DFT results

At the SevenNet-l3i5 (machine-learned potential) level, MgGeN₂ (P3m1, #156) shows an elastic constant C44 of 53.61 GPa, a Poisson's ratio (Hill average) of 0.296, a longitudinal speed of sound in a polycrystal of 7.268 km/s, a transverse speed of sound in a polycrystal of 3.915 km/s and an elastic Debye temperature of 563.6 K.
According to PET-OMAD-S (machine-learned potential), Al₂NP (P3m1, #156) has an elastic constant C44 of 35.52 GPa, a Poisson's ratio (Hill average) of 0.319, a Vickers hardness (empirical estimate) of 6.932 GPa, a longitudinal speed of sound in a polycrystal of 7.935 km/s, a transverse speed of sound in a polycrystal of 4.091 km/s and an elastic Debye temperature of 553.3 K.
At the MACE-MPA-0 (machine-learned potential) level, RuCoNi2Si8 (R-3m) shows an elastic constant C44 of 44.97 GPa, a Poisson's ratio (Hill average) of 0.392, a longitudinal speed of sound in a polycrystal of 6.596 km/s, a transverse speed of sound in a polycrystal of 2.779 km/s and an elastic Debye temperature of 390.8 K.
According to MACE-MPA-0+D3(BJ) (machine-learned potential), BaCaSn2O6 (P4/mmm) has an elastic constant C44 of 71.15 GPa, a Poisson's ratio (Hill average) of 0.263, a longitudinal speed of sound in a polycrystal of 6.510 km/s, a transverse speed of sound in a polycrystal of 3.693 km/s and an elastic Debye temperature of 509.9 K.
According to rigid-ion Morse (force field), LiNbO3-type MnSnO₃ (remark: not the ground state) has an elastic constant C44 of 99.32 GPa, a Poisson's ratio (Hill average) of 0.270, a longitudinal speed of sound in a polycrystal of 6.783 km/s, a transverse speed of sound in a polycrystal of 3.807 km/s and an elastic Debye temperature of 553.9 K.
At the MACE-MPA-0 (machine-learned potential) level, AlTaO4 (I41/amd) shows an elastic constant C44 of 40.90 GPa, a Poisson's ratio (Hill average) of 0.363, a longitudinal speed of sound in a polycrystal of 6.943 km/s, a transverse speed of sound in a polycrystal of 3.216 km/s and an elastic Debye temperature of 485.5 K.
According to GGA-PBEsol, cubic HfO₂ has an elastic constant C44 of 71.18 GPa, a Poisson's ratio (Hill average) of 0.304, a longitudinal speed of sound in a polycrystal of 6.245 km/s, a transverse speed of sound in a polycrystal of 3.313 km/s and an elastic Debye temperature of 504.1 K. Experimentally, HfO2 (P21/c) has a Debye temperature of 484 K (polycrystal, from elastic constants, from sonic-resonance elastic moduli). Experimentally, HfO2 (phase not stated) has a Poisson's ratio of 0.2.
According to SevenNet-l3i5 (machine-learned potential), NbMoCN (P3m1) (P3m1 order with 62% unlike pairs) has an elastic constant C44 of 121.3 GPa, a highest zone-centre vibration of the computed cell of 637.2 cm⁻¹ and an energy relative to the P3m1 order with 25% unlike pairs of -0.820 meV/atom.
At the MACE-MPA-0 (machine-learned potential) level, Ta₆ZrSiC₄ (P6̄m2, #187) shows an elastic constant C44 of 50.24 GPa.
According to AM05, rock salt NbC (Fm3̄m, #225) has an elastic constant C44 of 166.9 GPa, a Poisson's ratio (Hill average) of 0.234, a longitudinal speed of sound in a polycrystal of 8.758 km/s, a transverse speed of sound in a polycrystal of 5.158 km/s and an elastic Debye temperature of 762.4 K. When it is measured, the C44 is 150 GPa (rock salt, single crystal), the Poisson's ratio is 0.22 (experiment of Brown et al. 1966) and the Debye temperature is 637 K (NaCl type, 298 K, diffraction, X-ray Debye-Waller factors).
At the MACE-MPA-0+D3(BJ) (machine-learned potential) level, GaN (gallium nitride) shows an elastic constant C44 of 81.74 GPa, a Poisson's ratio (Hill average) of 0.244, a Vickers hardness (empirical estimate) of 15.14 GPa, a longitudinal speed of sound in a polycrystal of 6.970 km/s, a transverse speed of sound in a polycrystal of 4.057 km/s and an elastic Debye temperature of 595.2 K. Experiment gives it a C44 of 105 GPa (wurtzite), a Poisson's ratio of 0.23 (biaxial strain, survey of literature data, x-ray lattice strain), a nanoindentation hardness of 15.5 GPa (wurtzite, 300 K), a longitudinal speed of sound of 7.8 km/s (from the single-crystal elastic constants), a transverse speed of sound of 4.444 km/s (single crystal, average of measured single-crystal elastic constants) and a Debye temperature of 600 K (wurtzite).
At the GGA-PBEsol level, intermetallic CoAl (Pm3̄m, #221) (lattice parameters set to IrAl values) shows an elastic constant C44 of 85.20 GPa, a largest spin moment on one atom of 0.000 μB, a Poisson's ratio (Hill average) of 0.186, a longitudinal speed of sound in a polycrystal of 5.656 km/s, a transverse speed of sound in a polycrystal of 3.513 km/s and an elastic Debye temperature of 485.7 K. Experiment gives unstrained CoAl (Pm-3m) a Debye temperature of 630 K (calorimetric, adiabatic low-temperature calorimetry).
According to MACE-MPA-0 (machine-learned potential), YAlN2 (R-3m) has an elastic constant C44 of 102.0 GPa, a Poisson's ratio (Hill average) of 0.290, a longitudinal speed of sound in a polycrystal of 7.692 km/s, a transverse speed of sound in a polycrystal of 4.185 km/s and an elastic Debye temperature of 616.2 K.
At the PET-OMat-S (machine-learned potential) level, TaHfWC₃ (tantalum hafnium tungsten carbide) (I4mm, #107) shows an elastic constant C44 of 139.3 GPa, a Poisson's ratio (Hill average) of 0.250, a longitudinal speed of sound in a polycrystal of 6.086 km/s, a transverse speed of sound in a polycrystal of 3.514 km/s and an elastic Debye temperature of 516.9 K.
According to GGA-PBE, Ge3SSe2 (I4/mmm) has an elastic constant C44 of 19.15 GPa, a Poisson's ratio (Hill average) of 0.238, a longitudinal speed of sound in a polycrystal of 4.620 km/s, a transverse speed of sound in a polycrystal of 2.709 km/s and an elastic Debye temperature of 319.0 K.
At the GGA-PBE level, Cd₂In₂O₅ (cadmium indium oxide) (P6₃/mmc, #194) shows an elastic constant C44 of 23.19 GPa, a Poisson's ratio (Hill average) of 0.396, a longitudinal speed of sound in a polycrystal of 4.852 km/s, a transverse speed of sound in a polycrystal of 2.016 km/s and an elastic Debye temperature of 273.3 K.
At the PET-OMat-S (machine-learned potential) level, LiRu₃Si₂ (lithium ruthenium silicide) (P6/mmm, #191) shows an elastic constant C44 of 93.18 GPa.
According to MACE-MPA-0 (machine-learned potential), intermetallic Co₂AlCu (P6̄m2, #187) has an elastic constant C44 of 64.72 GPa, a Poisson's ratio (Hill average) of 0.310, a longitudinal speed of sound in a polycrystal of 5.651 km/s, a transverse speed of sound in a polycrystal of 2.963 km/s and an elastic Debye temperature of 434.2 K.
According to PET-OMat-S (machine-learned potential), intermetallic AgAuSn₂ (P3̄m1, #164) has an elastic constant C44 of 18.86 GPa, a Poisson's ratio (Hill average) of 0.397, a longitudinal speed of sound in a polycrystal of 2.964 km/s, a transverse speed of sound in a polycrystal of 1.223 km/s and an elastic Debye temperature of 142.6 K.
According to PBE+D3(BJ), InGa3Te2Se2 (P3m1) has an elastic constant C44 of 11.23 GPa and a Poisson's ratio (Hill average) of 0.251.
At the revPBE level, Cu shows an elastic constant C44 of 83.25 GPa. In the lab, it shows a C44 of 75.8 GPa (fcc).
According to PET-MAD-S 1.6 (machine-learned potential), AlSc₂Ga₃N₆ (aluminum scandium gallium nitride) (P3m1, #156) has an elastic constant C44 of 115.6 GPa, a Poisson's ratio (Hill average) of 0.257, a longitudinal speed of sound in a polycrystal of 8.548 km/s, a transverse speed of sound in a polycrystal of 4.888 km/s and an elastic Debye temperature of 755.2 K.
According to GGA-PBE, B1 ScSe has an elastic constant C44 of 21.60 GPa, a Drude plasma energy (mean over directions) of 5.849 eV, a resistivity times mean free path, ρλ (mean over directions) of 9.565 10⁻¹⁶ Ω m², a Poisson's ratio (Hill average) of 0.296, a longitudinal speed of sound in a polycrystal of 5.176 km/s and a transverse speed of sound in a polycrystal of 2.787 km/s.
According to MACE-MPA-0 (machine-learned potential), In₂GaAlO₆ (indium gallium aluminum oxide) (R3, #146) has an elastic constant C44 of 72.90 GPa, a Poisson's ratio (Hill average) of 0.291, a longitudinal speed of sound in a polycrystal of 6.582 km/s, a transverse speed of sound in a polycrystal of 3.571 km/s and an elastic Debye temperature of 533.4 K.
According to PET-OMAD-S (machine-learned potential), WN₂ (tungsten nitride) (P6₃/mmc, #194) has an elastic constant C44 of 220.8 GPa, a Poisson's ratio (Hill average) of 0.246, a longitudinal speed of sound in a polycrystal of 7.190 km/s, a transverse speed of sound in a polycrystal of 4.173 km/s and an elastic Debye temperature of 652.7 K.
At the PW91 level, ω-Nb shows an elastic constant C44 of -5.13 GPa.
At the PET-OMAD-S (machine-learned potential) level, Cd₃SSeTe (P3m1, #156) shows an elastic constant C44 of 12.01 GPa, a Poisson's ratio (Hill average) of 0.367, a longitudinal speed of sound in a polycrystal of 3.510 km/s, a transverse speed of sound in a polycrystal of 1.609 km/s and an elastic Debye temperature of 176.0 K.
According to PET-MAD-S 1.6 (machine-learned potential), MgHgS2 (R3m) has an elastic constant C44 of 15.01 GPa.
At the PET-MAD-S 1.6 (machine-learned potential) level, Ga₅PSb₄ (I4̄, #82) shows an elastic constant C44 of 44.53 GPa.
According to LDA, Sn₂SSe (P4/mmm, #123) (lattice parameters set to Pb₂SSe values) has an elastic constant C44 of 19.78 GPa.
According to SevenNet-l3i5 (machine-learned potential), wurtzite CuI has an elastic constant C44 of 12.22 GPa, a Poisson's ratio (Hill average) of 0.350, a longitudinal speed of sound in a polycrystal of 3.231 km/s, a transverse speed of sound in a polycrystal of 1.552 km/s and an elastic Debye temperature of 171.3 K. In experiments on CuI (zincblende, F-43m), the longitudinal speed of sound is 2.797 km/s (single crystal, 300 K, Hill average of single-crystal constants, ultrasonic pulse) and the Debye temperature is 181 K.
According to MACE-MPA-0 (machine-learned potential), intermetallic Fe₂Co₂PtNi (P4mm, #99) has an elastic constant C44 of 128.5 GPa.